ZrO2 [P42/nmc], (100) surface, 10.8 Å film by HSE06@PBE => ionization potential 6.99 eV
MoSSe [#62], V_Mo^{0}, 24-atom cell, from the pure elements by r2SCAN+D3(BJ)-ATM (remark: doubtful: it includes the strain energy of another functional's geometry) => defect formation energy 5.75 eV
(100) β-tin-type indium antimonide surface, 11.6 Å film by DFT (PBEsol) => density of states within about 0.2 eV of the Fermi level 0.403 states/eV per atom
(010) ordered Ge0.5SiSn0.5C surface [#8], 5.2 Å film by DFT (PBE) => work function 4.93 eV
TaWTiC3 [#6], V_Ta^{0} (site 1 of 2), 24-atom cell by DFT (PBE) => mean outward shift of the defect site's first shell of neighbours 0.007 Å, largest shift of a host atom 0.151 Å
AlIn2Sb2As [#156], Cd_In (next to 3 As and 1 Sb), 25% Cd by r2SCAN meta-GGA (remark: doubtful) => net spin moment of the cell 0.001 μB, largest spin moment on one atom 0.000 μB
ordered HfS0.5Se0.5Te [#156], V_S^{0}, 24-atom cell, from the pure elements by PET-MAD-S 1.6 (machine-learned potential) (remark: doubtful: it includes the strain energy of another functional's geometry) => defect formation energy 4.69 eV
(100) NbTiO4 surface [#65], 13.2 Å film by vdW-DF-cx => density of states within about 0.2 eV of the Fermi level 0.444 states/eV per atom
ZrCo2Si2 [#139] by DFT (PBEsol) => density of states within about 0.2 eV of the Fermi level 0.498 states/eV per atom
SnHfSe4 [#5] by r2SCAN+rVV10 => mean electron mass 0.57 electron masses
Sn2SSe3 [P3m1], neutral Se vacancy (site 1 of 3), 24-atom cell, from the pure elements by revPBE+D3(BJ) (remark: doubtful: it includes the strain energy of another functional's geometry) => defect formation energy 1.59 eV
PdF4 (palladium tetrafluoride) [#109], (100) facet, 9.9 Å film by DFT (PBE) => surface energy 0.61 J/m²
Al2GaB3N3P3 [P31m], (10-10) surface, 9.6 Å film by PBE+D3(BJ) => surface energy 1.70 J/m²
BiSbI6 [#146], nanosheet, 2 layers by HSE06@PBE => calculated band gap 2.84 eV
Sn3Si5 [P-43m] by DFT (PBE) => calculated widest gap near the Fermi level 0.392 eV, calculated gap between filled and empty levels 0.392 eV
(001) CoIrSi2 surface [#4], 13.7 Å film by DFT (PBE) => work function 4.65 eV
(11-20) ferroelectric lithium tantalate surface [#161], 5.1 Å film by DFT (PBEsol) => electron affinity 2.42 eV
(110) ordered Si0.5Ge0.5 surface [#44], 6.9 Å film, hydrogen-capped by DFT-LDA => electron affinity 3.20 eV
(11-20) ordered AlSb0.5P0.5 surface [#160], 4.1 Å film by DFT (PBE) (remark: doubtful: it includes the strain energy of another functional's geometry) => surface energy 0.50 J/m²
(11-20) ZrMgSb2 surface [#166], 6.0 Å film by DFT (PBEsol) => density of states within about 0.2 eV of the Fermi level 0.799 states/eV per atom
NaInO2 (sodium indate) [#166], V_O^{0}, 28-atom cell by DFT (PBEsol) => mean outward shift of the defect site's first shell of neighbours 0.023 Å, largest shift of a host atom 0.092 Å
(100) orthorhombic nickel monosilicide surface [#62], 13.0 Å film by PET-OMat-S (machine-learned potential) => surface energy 1.97 J/m²
WGe2 (tungsten digermanide) [#139], (100) facet, 5.0 Å film by PET-MAD-S 1.6 (machine-learned potential) => surface energy 1.80 J/m²
ordered Cd0.25Zn0.75O [#156], V_Zn^{0} (site 1 of 3), 32-atom cell by DFT-LDA (remark: doubtful: the moment doesn't fit the electron count, so bands are partly filled on this k-mesh) => calculated widest gap near the Fermi level 0.396 eV, calculated gap between filled and empty levels 0.000 eV [measured: Cd0.25Zn0.75O (alloy, P63mc): band gap = 2.46 eV (film, near-band-edge luminescence)]